Calculated properties

At the r²SCAN+SOC level, the (11-20) surface of Nb4B2SnGe (space group P-6m2) (4.9 Å film) (remark: doubtful: it includes the strain energy of another functional's geometry) shows a surface formation energy of 2.47 J m-2.

At the LDA level, β-arsenic telluride (space group R-3m) shows an atomic volume of 26.5 A^3/atom. Experimentally, As2Te3 (C2/m) has a volume of 28.35 Å³/atom (300 K, diffraction).

According to HISS+SOC, a (010) film of Y2ScRh3 (film thickness ~14 Å, {110}-oriented with respect to the parent cubic axes, Pt in place of the outermost Rh) (remark: doubtful) has a density of electronic states g(E) within roughly 0.2 eV on either side of the Fermi level of 0.354 states/eV per atom.

At the r²SCAN+rVV10 level, CaMnF6 (space group C2/m) shows a calculated electronic band gap of 3.58 eV.